compound	symmetry	system	theory	remark	result	measured
Mg2TaN3	Cmc21	temperature: 300, mass of: Ta, mass: 24.3	Boltzmann equation in r2SCAN, with Ta's mass set to 24.3	-	coherence fraction κC/(κP + κC) at 300 K from r2SCAN BTE calculations with one element's mass modified 0.69 %; four-phonon contribution to the total scattering rate of heat-carrying phonons at 300 K with one element's mass modified (BTE, r2SCAN) 3.1 %; κ-weighted median phonon MFP at 300 K with mass substitution on one element (Boltzmann transport, r2SCAN meta-GGA) 98.6 nm; κL along a at 300 K (BTE, r2SCAN, one element's mass modified) 43.44 W/mK; b-axis lattice thermal conductivity at 300 K (BTE, r2SCAN) with the atomic mass of one element changed 47.62 W/mK; c-axis lattice thermal conductivity at 300 K from the Boltzmann transport equation in r2SCAN with the atomic mass of one element altered 56.91 W/mK	-
AlC2Hf3 MAX phase	-	wavelength: 580, thickness: 10	r2SCAN, from the optical spectrum	-	free-carrier plasma frequency ωp 3.71 eV	-
orthorhombic Dy3GaO6	Cmc21, #36	wavelength: 213, thickness: 1200, diameter: 40, bias: 3, gap: G0W0, bands: semilocal	G₀W₀@r2SCAN, without spin-orbit coupling	4f levels left out	theoretical energy gap of the photodiode's absorbing layer 5.94 eV	-
cubic AgLi2Sn	F-43m, #216	-	r2SCAN, from the Fermi surface	-	directionally averaged Drude plasma energy 6.66 eV	-
CuIn3Sb2Te2	P-4m2	-	a fit to the RPA's screening (on r2SCAN's bands)	-	inverse range of the dielectric screening 1.12 Å⁻¹	-
orthorhombic S2SbSc4	Cmcm, #63	-	r2SCAN	-	density 4.25 g/cc; signed distance to the hull of all other phases (positive above) 16 meV per atom; cohesive energy 5.09 eV atom⁻¹; total density of states (TDOS) at EF 0.37 per eV per atom	-
ε-FeSi	P213, #198	-	r2SCAN	-	fraction of the positive contribution to thermal expansion canceled by modes with negative Grüneisen parameters at 300 K (r2SCAN) 0.00 %; mean linear thermal expansion coefficient at 300 K within the full quasi-harmonic approximation (r2SCAN) 8.7 ×10⁻⁶ K⁻¹; high-temperature limit of αK_T calculated with r²SCAN 5.41 MPa/K	linear thermal expansion coefficient = 15.7 10⁻⁶/K (polycrystal, 273 K, dilatometry)
orthorhombic CaO3Ti	-	-	an independent-particle absorption spectrum (r2SCAN, shifted to HSE06's gap)	-	theoretical offset of the absorption edge above Eg 0.05 eV; Δn at 589 nm 0.006; optical constant n at 589 nm 2.32	size of the birefringence = 0.002 (perovskite, orthorhombic, single crystal, at 589 nm), refractive index = 2.35 (average over directions)
orthorhombic F4LaTl	Pnma, #62	temperature: 900, bands: hse06, carriers: electrons, doping: 19	r2SCAN's bands fitted to HSE06's (with spin-orbit coupling)	-	Eg used (HSE06+SOC) 4.73 eV	-
Ni2TaAl	Fm-3m	-	r2SCAN+rVV10	-	density 10.43 g/cc; signed distance to the hull of all other phases (positive above) 14 meV per atom; cohesive energy 5.92 eV atom⁻¹; total density of states (TDOS) at EF 0.51 per eV per atom	-
GaN	-	-	HSE06 with spin-orbit coupling	-	valley splitting at the valence band maximum (HSE06) 0.000 meV; Rashba character of the spin texture around the conduction band minimum in HSE06 0.00 %; Rashba contribution to the spin texture at the valence band edge (HSE06) 0.00 %	-
Sn2SiTe6	C2/c	-	AMSET without the carriers' screening of phonons (r2SCAN's bands fitted to HSE06's, with spin-orbit coupling)	-	μh (p = 10¹⁹ cm⁻³, 600 K, AMSET) 11 cm² V⁻¹ s⁻¹	-
Ba4Zr3O10	I4/mmm	-	HSE06	-	theoretical E_gap 4.71 eV	-
monoclinic AgO8V3	P21/m, #11	-	r2SCAN	-	total magnetic moment per atom 0.00 μB per atom	-
Pd7Ag	Fm-3m	-	r2SCAN	-	theoretical E_gap 0.00 eV	-
hexagonal BSb3Ti5	P63/mcm, #193	(10-10) surface plane	r2SCAN	-	surface energy γ 1.14 J/m^2	-
Y3Pd2Au3	P-62m	-	r2SCAN+rVV10	-	shear modulus 35 GPa; elastic modulus (E) 94 GPa	-
MgTi3N4	Cmmm	-	r2SCAN	-	lowest plasma frequency ωp along any direction 4.98 eV; maximum directional plasma frequency ωp,max 5.12 eV; a-axis plasma energy ħω_p 5.12 eV; plasma frequency along the b axis 4.98 eV; c-axis plasma frequency 5.07 eV; √⟨v_F²⟩ 5.52 10⁵ m/s	-
tetragonal Cu2NbNi5	I4/mmm, #139	start: r²SCAN	G₀W₀@r2SCAN	-	G0W0 electron lifetime at 2 eV 3.7 fs; hot-electron inelastic mean free path at 2 eV calculated with G0W0 1.5 nm; τh at 2 eV (G₀W₀) 2.6 fs; G0W0 hole inelastic mean free path at 2 eV 0.4 nm; hot-electron inelastic mean free path at 5 eV calculated with G0W0 1.3 nm	-
orthorhombic Ho3STl	Pnma, #62	-	r2SCAN+rVV10	-	formation energy -1.18 eV atom⁻¹	-
orthorhombic FeO4V	Cmcm, #63	double counting: following, bands: pbesol, kelvin: 600, wavelength: 633	PBEsol+DMFT at 600 K with no U on the anions, paramagnetic, at long wavelengths	-	n(ω→0) from DMFT 2.281	-
tetragonal Hf3Sn	I4/mmm, #139	-	r2SCAN	-	shear modulus 69 GPa; elastic modulus (E) 172 GPa	-
monoclinic Ga3N4Sc	Cm, #8	-	HSE06	-	theoretical Eg^dir 3.42 eV; theoretical band gap with SOC 3.37 eV	-
O3-NaScO2	R-3m	-	r2SCAN, of the electrons alone, at long wavelengths	-	birefringence Δn 0.251; refr. index 1.886	-